First-principles data

SevenNet-l3i5 (machine-learned potential) predicts that MoWTaP3 [#187] (P-6m2 ordering, 14% unlike pairs) has a bulk elastic modulus of 238 GPa.

PBEsol predicts that Nb2O5 [P2/m] has a formation energy from the elements of -2.71 eV atom⁻¹. In the lab, Nb2O5 (P2/m) shows a formation enthalpy of -454 kcal/mol (high-temperature form, 298 K).

PW91 gives β-Mg2Si a mean atomic volume of 21.8 Å³ per atom. As measured, it has a volume of 21.22 Å³/atom (diffraction).

PBE gives CdCaF4 [#65] a theoretical band gap of 4.44 eV.